| Crystal | Symmetry | System | Functional | Remark | Result | lab value |
|---|---|---|---|---|---|---|
| trigonal Pb3Ge2Si | P3m1, No. 156 | P = 0.5 GPa | PBE | - | density of states within about 0.2 eV of the Fermi level 0.151 states/eV per atom | - |
| wurtzite aluminum nitride | P6_3mc, No. 186 | (0001)-plane biaxial strain: +1%, cell clamped out of plane | HSE06@PBE | - | calculated smallest direct gap 5.292 eV | unstrained AlN (2H, P63mc): band gap 6.2 eV (300 K) |
| Ruddlesden-Popper Ba2SnO4 | I4/mmm | -3.6% biaxial strain in the (001) plane, other dimensions held | vdW-DF-C09 | - | energy relative to the unstrained cell 38.02 meV/atom; mean in-plane stress, positive in tension -11.30 GPa | - |
| tetragonal ordered In0.75Ga0.25Se | I-42m, No. 121 | (001)-plane biaxial strain: +1%, cell clamped out of plane | CHGNet 0.3.0 (machine-learned potential) | without LO-TO splitting | top optical phonon 175 cm⁻¹ | - |
| cubic Ni4FeMgO8 | F-43m, No. 216 | - | PBE+U | - | largest spin moment on one atom 4.180 μB | - |
| cubic triiron silicide | Pm-3m, No. 221 | - | r2SCAN | - | volume 12 Å³ per atom | Fe3Si (Fm-3m): volume 11.34 Å³/atom (diffraction) |
| orthorhombic perovskite sodium magnesium fluoride | - | +1.5% axial strain in the [100] direction | SevenNet-l3i5 (machine-learned potential) | - | volume 12 Å³ per atom | unstrained NaMgF3 (Pnma): volume 11.31 Å³/atom (diffraction) |
| Ag2MgC2O6 | R-3 | - | LAK | - | calculated smallest direct gap 2.294 eV | - |